Simulation summary

MgLaPd2Ge in I-4m2, no. 119 was studied in DFT (r2SCAN), where its ρph(300 K) in the ab plane equals 53.03 μΩ·cm, its phonon-limited electrical resistivity ρc at 300 K equals 127.9 μΩ·cm, its dimensionless electron–phonon coupling λel-ph equals 0.994 and its conduction-electron mean free path at 300 K equals 2.310 nm.
Pt2Mo-type MoNi2 (ε_biax = -4.5% in the (001) plane) was studied in DFT (PBEsol), where its lowest ω_opt(Γ) (< 0 if imaginary) equals 185.5 cm^-1.
Within MS2, YCuZnAl in R3m, no. 160 is found to have a ΔEf of -0.35 eV atom⁻¹.
Within DFT (r2SCAN), MoCuAl4 in P4/mmm, no. 123 is found to have a volume per atom of 17.0 A^3/atom.
Within DFT (PBEsol), Mg2Nb2S7 in C2/m is found to have a volume per atom of 24.1 A^3/atom.
BaRuCdH6 in Cm, no. 8 was studied in PET-OMAD-S+D3(BJ) (machine-learned potential), where its bulk modulus B equals 59 GPa.
Within hybrid DFT (HSE06), PbHg2MgTe2S2 in C2, no. 5 is found to have a calculated bandgap of 1.84 eV.
Within DFT (PBEsol), Ti4Cd3 in P6/mmm, no. 191 (using the Ti4In3 cell parameters) is found to have a mean density of states in a window of roughly ±0.2 eV centred on EF of 1.196 states/eV per atom, a spin polarisation in the vicinity of the Fermi level of -8.27 % and a largest on-site spin moment of 0.478 Bohr magnetons.
Within HISS, CaInGe in P63/mmc is found to have a calculated bandgap of 0.00 eV.
As measured, unstrained SiC (3C, F-43m) has a smallest direct gap of 6.0 eV (298 K). 10H-SiC in P3m1, no. 156 (under uniaxial strain of -0.5% in the [0001] direction) was studied in PBE0-1/3, where its calculated lowest direct bandgap equals 5.515 eV.
Nb2CrCu in Fm-3m, no. 225 was studied in vdW-DF-C09, where its mean density of states in a window of roughly ±0.2 eV centred on EF equals 0.856 states/eV per atom.
In the lab, NaMgAs (P4/nmm) shows a = 4.417, c = 7.13 Å (diffraction). Within DFT (r2SCAN), NaMgAs in P4/nmm, no. 129 is found to have a crystal density of 2.971 g/cm^3, a mean nearest-neighbour distance of 2.772 Å, a lattice constant a of 4.388 Å, a c of 7.093 Å and an average bond length from As to its 9 closest atoms of 2.977 Å.
HfCuP in P-6m2, no. 187 was studied in DFT (PBEsol), where its lowest ω_opt(Γ) (< 0 if imaginary) equals 127.1 cm^-1.
In experiments on unstrained SrAuSb (P63/mmc), the volume is 27.40 Å³/atom (diffraction). Within MACE-MPA-0 (machine-learned potential), SrAuSb in P-6m2, no. 187 (under uniaxial strain of -0.8% in the [11-20] direction) is found to have a volume per atom of 28.7 A^3/atom.
Within DFT (PBEsol), Be5Zn in F-43m, no. 216 is found to have a volume per atom of 8.9 A^3/atom.
Within r²SCAN+rVV10, AlNbO4 in Cmmm, no. 65 ((100)-plane biaxial strain: +2%, cell clamped out of plane) is found to have a calculated lowest direct bandgap of 2.079 eV.